compound, symmetry, system, functional, remark, result, measured
trigonal Cd3 Hg3 S2 Se4, No. 156, -, DFT (r2SCAN), doubtful: the gap is so narrow that the bands may be crossed or inverted, theoretical min. direct gap 0.022 eV, -
Mg3SSe2, Immm, "+2% biaxial strain in the (001) plane, other dimensions held", PBEsol+SOC, -, theoretical min. direct gap 1.974 eV, -
ThCdNAs, R-3m, +0.75% uniaxial strain along [11-20], revPBE0+SOC, -, "theoretical min. direct gap 1.792 eV; energy relative to the unstrained structure 0.445 meV/atom; σ (uniaxial, tension positive) 0.908 GPa", -
tetragonal Si5 Sn1, No. 119, +3.6% uniaxial strain parallel to [110], r²SCANh, -, theoretical min. direct gap 0.772 eV, -
rhombohedral Lu1 O3 Y1, No. 155, in the YScO3 lattice, hybrid DFT (HSE06), -, theoretical min. direct gap 6.308 eV, -
rhombohedral Cd3 S4 Se1 Zn2, No. 160, -, hybrid DFT (HSE06), -, theoretical min. direct gap 1.733 eV, -
orthorhombic ordered BaSe0.8Te0.2, No. 71, -, MN15, -, theoretical min. direct gap 3.595 eV, -
AuNO3, R-3c, -, DFT (PBEsol), -, theoretical min. direct gap 0.555 eV, -
tetragonal Ag2 Cd1 Te4 Ti1, No. 121, -, HSE03, -, theoretical min. direct gap 1.314 eV, -
rhombohedral Cd6 Se7 Zn1, No. 160, in the Cd6ZnS7 lattice, B3LYP+SOC, -, theoretical min. direct gap 1.927 eV, -
CdHg2ZnTe4, R3m, -, DFT (r2SCAN), -, theoretical min. direct gap 0.166 eV, -
elpasolite Cs2NaLuCl6, -, -, hybrid DFT (HSE06), -, theoretical min. direct gap 6.748 eV, -
orthorhombic Ga2 S1 Se2, No. 44, "biaxially strained by +2% in the (001) plane, cell otherwise fixed", hybrid DFT (HSE06), -, theoretical min. direct gap 2.387 eV, -
rhombohedral In2 N5 Sc2 Y1, No. 160, -, hybrid DFT (HSE06), -, theoretical min. direct gap 2.836 eV; hole conductivity effective mass (directional harmonic mean) 0.411 m₀, -
tetragonal Cu1 In1 Sn1 Te4, No. 82, -, vdW-DF-cx, -, theoretical min. direct gap 0.455 eV, -
CsCl-type KH, Pm-3m, -, DFT-LDA, -, theoretical min. direct gap 3.156 eV, -
orthorhombic Hg2 Pb1 Se1 Te3 Zn1, No. 25, in the ZnCdHg2SeTe3 lattice, SCAN, doubtful: the gap is so narrow that the bands may be crossed or inverted, theoretical min. direct gap 0.827 eV, -
tetragonal Ga2 S8 Zn5, No. 119, -, hybrid DFT (HSE06), -, theoretical min. direct gap 3.060 eV, -
trigonal Ge1 Si2, No. 164, under 2 GPa, B3PW91, -, theoretical min. direct gap 2.466 eV, -
trigonal ordered AlP0.5Sb0.5, No. 156, -, SCAN0, -, theoretical min. direct gap 1.858 eV, -
Cu2GaAlOSe3, P1, on the lattice of Cu2InAlOSe3, r²SCANh, -, theoretical min. direct gap 1.481 eV, -
MgS, P42/mnm, -, hybrid DFT (HSE06), -, theoretical min. direct gap 4.502 eV, -
tetragonal ordered Mg0.4Cd0.6Te, No. 119, +1.6% uniaxial strain parallel to [100], DFT (PBEsol), -, theoretical min. direct gap 1.209 eV, "Mg0.4Cd0.6Te (alloy, F-43m): band gap 2.35 eV (film, 5 K)"
InAlPSb, Pmm2, at 1 GPa, hybrid DFT (HSE06), -, theoretical min. direct gap 0.918 eV, -
monoclinic Be2 Cd1 S4 Zn1, No. 7, -, hybrid DFT (HSE06), -, theoretical min. direct gap 4.083 eV, -
cubic Co1 Mn1 Sn1 Ti1, No. 216, -, hybrid DFT (HSE06), -, theoretical min. direct gap 1.359 eV, -
orthorhombic Al1 As3 Ga3 Sb1, No. 38, -, DD-r²SCANH, -, theoretical min. direct gap 1.083 eV, -
stannite-type Cu2CdGeTe4, -, -, MN15, -, theoretical min. direct gap 2.013 eV, -
tetragonal Cd1 Hg1 Te4 Zn2, No. 111, -, GW (G₀W₀@PBEsol), -, theoretical min. direct gap 1.038 eV, -
tetragonal Ba1 S4 W1, No. 88, -, PBE0+SOC, -, theoretical min. direct gap 3.149 eV; arithmetic mean of the Voigt and Reuss shear moduli 5.88 GPa; Young's modulus (Voigt–Reuss–Hill average) 16.56 GPa; C11 47.74 GPa; C12 24.61 GPa; C13 21.74 GPa, -
orthorhombic ordered Rb0.5Li0.5Br, No. 71, under 6 GPa, hybrid DFT (HSE06), -, theoretical min. direct gap 5.666 eV, -
SrScAgS3, Cmcm, on the lattice of SrScAgSe3, GW (G₀W₀@HSE06), -, theoretical min. direct gap 3.176 eV, -